Simulation summary

At the r2SCAN level, ordered YSc$_4$Al$_{0.5}$Ga$_{0.5}$N$_6$ (Cm, monoclinic) shows a volume per atom of 11.5 Å^3/atom.

According to GAM, a P dopant on a Sb site (P$_{Sb}$) in SrYSb (I4/mmm, tetragonal) (10% P substitution) has an average DOS within approximately ±0.4 eV of the Fermi level of 1.005 states/eV per atom.

At the HSE06 level, a (001)-oriented film of Fe$_5$Co$_6$Al (~12 Å slab cut parallel to {110} of the cubic parent structure, with Ir occupying the outermost Co sites) shows a calculated bandgap energy of 0.00 eV.

According to M08-HX, a neutral Cu-on-Ga antisite in Cu2GaAlO4 (Pmma) (32-atom cell) has a net spin magnetic moment per cell of 2 μB and a max. atomic spin moment m$_s$ of 1.079 μB.

According to HSE06, BaZrO$_3$ (Imma, orthorhombic) (remark: doubtful) has a calculated maximum bandgap in the neighbourhood of the Fermi energy of 4.712 eV and a calculated HOMO-LUMO gap of 4.712 eV. Experiment gives BaZrO3 (cubic perovskite, Pm-3m) a band gap of 4.8 eV (powder, UV-visible spectroscopy).

According to PBEsol, the (010) facet of HfPt$_3$Pd$_4$ (Immm, orthorhombic) (thickness t = 4.0 Å) (remark: doubtful) has an average DOS within approximately ±0.2 eV of the Fermi level of 1.058 states/eV per atom.

According to HSE06, a Cl dopant on a Te site (Cl$_{Te}$) in Hf$_5$Te$_4$ (I4/m, tetragonal) (substitution level 1/12) has an average DOS within approximately ±0.4 eV of the Fermi level of 0.403 states/eV per atom.

At the BLYP level, Cu$_2$ZnBr$_4$ (P$\bar{4}$2m, tetragonal) shows an E$_{form}$ of -0.75 eV per atom.